{"compound": "Zn2Cd3MgS6", "space_group": "P3m1", "system": "biaxial ε_∥ = -2%, (0001) plane", "method": "HSE06@PBE", "calculated lowest direct band-gap energy E_dir [eV]": 2.379}
{"compound": "ordered W0.5Mo0.5Te2", "space_group": "P-6m2", "method": "HSE06@PBE", "calculated band gap E_g [eV]": 1.11}
{"compound": "ordered Cd0.2Zn0.8Se", "space_group": "R3m", "system": "biaxial ε_∥ = -1%, (0001) plane", "lab value": "Cd0.2Zn0.8Se (alloy, zincblende, F-43m): band gap = 2.37 eV (film, 300 K, spectroscopic ellipsometry)", "method": "WC", "calculated lowest direct band-gap energy E_dir [eV]": 0.930}
{"compound": "NbHfN2", "space_group": "P4/mmm", "method": "PBE", "DOS within ~0.2 eV of E_F [states/eV per atom]": 0.437, "mean Fermi speed [10⁵ m/s]": 8.245}
{"compound": "In2CH2", "space_group": "I-4m2", "method": "r²SCAN", "minimum optical phonon frequency ω_min at the Γ point (imaginary modes negative) [cm^-1]": -217.2}
{"compound": "NiCoMnSi", "space_group": "F-43m", "method": "PBEsol", "DOS within ~0.2 eV of E_F [states/eV per atom]": 0.919, "mean Fermi speed [10⁵ m/s]": 2.923, "near-E_F spin polarization [%]": -45.47, "maximum local spin moment [Bohr magnetons]": 3.125}
{"compound": "antimony telluride (Sb2Te3)", "space_group": "R-3m", "system": "biaxial ε_∥ = +1%, (0001) plane", "method": "PET-MAD-S 1.6+D3(BJ) (machine-learned potential)", "minimum optical phonon frequency ω_min at the Γ point (imaginary modes negative) [cm^-1]": 50.18}
{"compound": "MoW2NbS8", "space_group": "P3m1", "system": "biaxial ε_∥ = +1.6%, (0001) plane", "method": "GFN1-xTB (tight binding)", "V/N [Å3/atom]": 17.5}
{"compound": "Fe3Co3Ni2", "space_group": "Pmmm", "system": "at 6 GPa", "method": "PBEsol", "net magnetic moment μ [μB/atom]": 1.63}
{"compound": "AlGa2ScO6", "space_group": "Cm", "system": "+4.5% equibiaxial strain in (001), other strain components zero", "method": "LDA", "calculated band gap E_g [eV]": 2.75}
{"compound": "Fe2PI", "space_group": "P3m1", "system": "in the Mn2PI lattice", "method": "LDA", "DOS within ~0.2 eV of E_F [states/eV per atom]": 1.232, "mean Fermi speed [10⁵ m/s]": 1.239, "near-E_F spin polarization [%]": -30.84, "maximum local spin moment [Bohr magnetons]": 2.793}
{"compound": "ordered W0.75Mo0.25S1.75Se0.25", "space_group": "P3m1", "system": "uniaxial strain ∥ [1-100]: -1.5%, transverse dimensions constant", "method": "r²SCAN", "harmonic average of the effective mass of holes over crystal directions [m₀]": 0.833}
{"compound": "Cr2WB3", "space_group": "Amm2", "method": "PBEsol", "DOS within ~0.4 eV of E_F [states/eV per atom]": 0.635}
{"compound": "ordered Cd0.5Zn0.5O", "space_group": "P3m1", "method": "r2SCAN+rVV10", "minimum optical phonon frequency ω_min at the Γ point (imaginary modes negative) [cm^-1]": 62.01}
{"compound": "ordered Ga0.5Al0.5BN2", "space_group": "Cm", "system": "Cm ordered phase, 54% dissimilar pairs", "method": "PBEsol", "V/N [Å3/atom]": 8.3}
{"compound": "Ni3Ge3Si4", "space_group": "Im-3m", "method": "PBE", "E_f [eV/atom]": -0.11}